Simulation summary

MACE-MPA-0 (machine-learned potential) gives monoclinic CsH<sub>2</sub>AsO<sub>4</sub> (space group No. 11) (+1% uniaxial strain along [100]) a strain energy E<sub>s</sub> of 0.306 meV per atom and a uniaxial stress σ (positive in tension) of 0.583 GPa.

DFT (PBEsol) predicts that rhombohedral Sc<sub>3</sub>Y<sub>2</sub>N<sub>5</sub> (space group No. 166) (-1.5% biaxial strain in the (10-10) plane) has a cell length c of 39.48 Å, a crystallographic density D<sub>x</sub> of 5.235 g cm⁻³, an average nearest-neighbor distance of 2.270 Å, a min. N–1NN distance of 2.249 Å, a longest N–neighbour distance in the first coordination sphere of 2.367 Å and an ε<sub>⊥</sub> (normal to the (10-10) plane) of 0.801 %.

When SiC (3C (zinc blende), F-43m) at ambient pressure is measured, the highest zone-centre phonon is 797.5 cm⁻¹ (292 K, FTIR reflectance). PBEsol+D3(BJ) predicts that 3C-SiC (space group F-43m) (at 2 GPa) (remark: without LO-TO splitting) has a highest phonon wavenumber at q = 0 (without LO–TO splitting) of 812 1/cm.

DFT (PBE) gives an atomically thin sheet of VScTe<sub>10</sub> a magnetization M of 0.1 μB per atom.

DFT (LDA) predicts that monoclinic TiSiN<sub>2</sub>O (space group No. 9) has an atomic volume of 14 Å³ per atom.

GFN1-xTB (tight binding) predicts that tetragonal ordered AlP<sub>0.75</sub>As<sub>0.25</sub> (space group No. 115) has a G<sub>VRH</sub> of 35.47 GPa, a Young's modulus E in the Hill approximation of 90.93 GPa, a C<sub>11</sub> of 124.8 GPa, a C<sub>12</sub> of 29.93 GPa, a C<sub>13</sub> of 53.91 GPa and a C<sub>33</sub> of 100.2 GPa.

DFT (PBEsol) predicts that hexagonal Sn<sub>2</sub>Mn<sub>3</sub>Sc<sub>3</sub> (space group No. 187) has a magnetization M of 1.0 μB per atom.

DFT (PBE) gives Mn2SSe (space group R-3m) (spins ferromagnetic) a formation energy per atom of -0.4 eV atom⁻¹.